Computed values

| crystal | symmetry | system | method | remark | result |
|---|---|---|---|---|---|
| cubic Nb3HfC4 | Pm-3m | dilute Be impurity | r2SCAN meta-GGA | - | ΔH_sol(Be on C site) 1.40 eV; E_sol(Be_C) at the solubility limit 1.83 eV; misfit volume of substitutional beryllium on the carbon sublattice 4.4 Å3 |
| Cs2Bi4Se7 | P21/m | - | HSE06 hybrid DFT | - | calculated bandgap 1.25 eV |
| hexagonal Zr4CdN3 | P63/mmc | - | HSE06 hybrid DFT | - | calculated bandgap 0.00 eV |
| TiSn2O4 | P42/mbc | - | the Wannier-Mott model (on r2SCAN's masses and permittivity) | by the Wannier-Mott model | calculated binding energy of the exciton associated with the optical gap 0.19 eV |
| Ba4HfO6 | R-3c | - | an estimate of Ce³⁺'s light (PBEsol ΔSCF and a learned potential's force constants, scaled to measurement) | - | estimated Ce³⁺ 5d→4f emission energy 1.92 eV |
| monoclinic Ga7Cu8YO16 | C2/m | - | DFT (PBEsol) | - | bulk modulus K 158 GPa |
| monoclinic FeNi15Sr16O48 | Cm | - | r2SCANh | the magnetic order is undecided | largest local moment 1.74 μB; saturation magnetization 0.02 T |
| rhombohedral HfSrSb2 | R-3m | - | RPA on RPBE's orbitals, for r2SCAN's lowest face | - | γ_RPA 0.58 J/m² |
| tetragonal Ga5RuU | P4/mmm | - | r2SCAN meta-GGA | - | volume per atom 18.1 Å³ per atom |
| LaCo2As2 | I4/mmm | - | r2SCAN meta-GGA | - | bulk modulus K 101 GPa |
| cubic Co4HfMg | F-43m | - | r2SCAN meta-GGA | - | volume per atom 13.3 Å³ per atom |
| LiNb7O12 | P21/c | (010) surface | r2SCAN meta-GGA | - | adsorption energy of atomic hydrogen on a surface anion -0.36 eV |